Calculated properties

formula	space group	system	functional	remark	result	observed
SnPdF$_{6}$	R$\bar{3}$	-	PET-MAD-S 1.6 (machine-learned potential)	without LO-TO splitting	ω$_{max}$(Γ) 528 cm^-1	-
ilmenite NiTiO3	R-3	-1.5% uniaxial strain along [0001]	SevenNet-l3i5 (machine-learned potential)	not the ground state	lowest optical-branch frequency at the BZ center (negative for an imaginary mode) 170.2 cm^-1	-
ordered In$_{0.6}$Ga$_{0.4}$As$_{0.2}$P$_{0.8}$	R3m	-	r²SCAN	-	formation energy -0.38 eV per atom	-
Au$_{2}$Y	I4/mmm	-	optB88-vdW	-	density of states N(E) averaged over approximately E$_{F}$ ± 0.2 eV 0.368 states/eV per atom; mean Fermi speed 6.549 10⁵ m/s	-
GaInSTe$_{2}$	Cc	-1.5% biaxial strain in the (001) plane	PET-OMat-S (machine-learned potential)	-	V/N 32.1 Å^3/atom	-
Co$_{2}$B (dicobalt boride)	I4/mcm	-	DFT-LDA	-	calculated E$_{g}$ 0.00 eV	band gap 0 eV (a metal, no gap)
AlTaO$_{4}$ (aluminium tantalate)	I4$_{1}$md	-	G0W0+BSE	-	E$_{b}$^exc of the direct-exciton ground state 0.521 eV; 589 nm refractive index with excitonic contributions included 2.130	-
NiPd$_{5}$	P4/mmm	-	r²SCAN	-	V/N 14.3 Å^3/atom	-
Zr$_{4}$Sn$_{3}$HfP$_{2}$	Fmmm	-	MACE-MPA-0 (machine-learned potential)	-	V/N 24.4 Å^3/atom	-
orthorhombic barium tin tetrafluoride	No. 38	-	GGA-PBEsol	-	directional harmonic mean hole mass ⟨1/m$_{h}$*⟩⁻¹ 2.074 m0; Hill-averaged shear modulus G$_{H}$ 17.68 GPa; polycrystalline Young's modulus (Hill) 46.67 GPa; ν$_{H}$ 0.320; longitudinal sound speed in the polycrystalline material 3.679 km/s	-
CuNiZr$_{4}$	I422	-	MACE-MPA-0 (machine-learned potential)	without LO-TO splitting	ω$_{max}$(Γ) 187 cm^-1	-
ordered Cd$_{0.25}$Hg$_{0.75}$Se$_{0.75}$Te$_{0.25}$	R3m	-	PET-MAD-S 1.6 (machine-learned potential)	-	Hill-averaged shear modulus G$_{H}$ 11.86 GPa; polycrystalline Young's modulus (Hill) 32.66 GPa; C11 63.29 GPa; C12 32.69 GPa; C13 34.61 GPa; C33 65.63 GPa	-
rock-salt indium(III) nitride	-	-0.8% biaxial strain in the (110) plane	GFN1-xTB (tight binding)	-	V/N 14.2 Å^3/atom	unstrained InN (P63mc): volume 15.39 Å³/atom (diffraction)
Ta3NbCr2	P4/mmm	on the lattice of Ta3NbMo2	HSE	without LO-TO splitting	ω$_{max}$(Γ) 282 cm^-1	-
AgRuZrMg	P4mm	-	rSCAN	-	density of states N(E) averaged over approximately E$_{F}$ ± 0.2 eV 0.504 states/eV per atom; mean Fermi speed 4.410 10⁵ m/s	-
NiAgAl2	Fm-3m	-	r²SCAN	-	formation energy -0.25 eV per atom	-